DFT results

formula & space group & system & functional & remark & result & observed \\
\hline
HgGaS2 & I4/mcm & - & HSE06 & - & ΔEf -0.43 eV atom⁻¹ & - \\
RbYS₂ & P6₃/mmc & under biaxial strain of +2.25% in the (10-10) plane, other dimensions fixed & HSE06 & - & calculated energy band gap 3.36 eV & RbYS2 (R-3m): band gap 4.04 eV (doped, band edge in photoluminescence excitation) \\
gamma′-TaCo₃ & - & - & vdW-DF3-opt1 & without LO-TO splitting & top zone-centre optical mode 269 1/cm & - \\
MoAl₄ & I4/m & - & r2SCAN & - & volume 15.1 Å^3/atom & - \\
Hf3Ru2Au & P4/mmm & - & MACE-MPA-0 (machine-learned potential) & - & compression modulus 159 GPa & - \\
hcp Pb & P63/mmc & started as hcp & r2SCAN & - & compression modulus 45 GPa & bulk modulus 46.63 GPa (hcp, high-pressure phase, extrapolated to zero pressure, diamond anvil XRD) \\
CaPtCu₂ & R3m & - & PBEsol & - & elastic modulus C13 19.40 GPa; elastic modulus C33 98.08 GPa; elastic modulus C44 13.66 GPa; Poisson's ratio νH in the Hill approximation 0.300; longitudinal sound velocity vl (polycrystalline) 3.669 km/s; aggregate shear-wave velocity VS 1.961 km/s & - \\
Ag2NaLiZn2Se4 & C222 & - & vdW-DF2 & - & volume 32.5 Å^3/atom & - \\
tiemannite (mercury(II) selenide) & - & uniaxial strain ε = -1.5% along [111] & r2SCAN+rVV10 & - & strain-induced change in total energy 1.057 meV/atom; σ_uniaxial (tensile > 0) -0.770 GPa & - \\
Mg2Ga2O5 & R3m & - & r2SCAN+D3(BJ) & - & effective mass of electrons 0.29 mₑ & - \\
Ba₂AuIn₃ & Cm & -3% (001) biaxial strain & r2SCAN & - & softest optical mode frequency at q = 0 (negative if unstable) 35.55 1/cm & - \\
FeNi2MgN & P4/mmm & - & r2SCAN & - & volume 11.2 Å^3/atom & - \\
MgLaGe₂ & P4/mmm & - & optPBE-vdW & - & compression modulus 57 GPa & - \\
PbCd2Se3 & Imm2 & - & rev-vdW-DF2 & - & effective mass of electrons 0.36 mₑ & - \\
1T-hafnium(IV) sulfide & P-3m1 & under 8 GPa pressure & LDA & - & volume 18.2 Å^3/atom & - \\
TiNbMoCu & F-43m & +0.5% (001) biaxial strain & HSEsol & - & volume 15.1 Å^3/atom & - \\
Ca6ZrS8 & Fm-3m & - & HSE06 & - & calculated Eg (direct) 3.075 eV & - \\
francium astatide & Pm-3m & - & PBEsol & - & orientationally averaged electronic relative permittivity εr,∞ 4.065; isotropically averaged refractive index n(λ → ∞) 2.016; optical anisotropy Δn (ne − no) 0.000 & - \\
PtAgCu6 & P4/mmm & - & HSE06 & - & ΔEf -0.08 eV atom⁻¹ & - \\
lonsdaleite-type elemental tin & - & - & MS2 & - & calculated energy band gap 0.00 eV & Sn (α, Fd-3m): band gap 0.0 eV (300 K) \\
MgAl2Se4 & I-4 & - & GW (G0W0@r2SCAN) & - & calculated energy band gap 4.44 eV & - \\
InP₂O₄Br & P4/mmm & - & LDA & - & volume 12.5 Å^3/atom & - \\
KNaCdS₂ & I-4m2 & - & PBEsol & - & ΔEf -0.89 eV atom⁻¹ & - \\
Pt₂CoAl₃ & P4/mmm & uniaxial strain ε = -1.5% along [110] & HSE06 & - & calculated energy band gap 0.00 eV & - \\